{"formula": "Sr2IrO4", "sg": "I4/mmm, No. 139", "xc": "PBEsol", "remark": "doubtful", "cell volume per atom [Å³ per atom]": 13.6, "measured": "Sr2IrO4 (I41/acd): volume 13.89 Å³/atom (diffraction)"}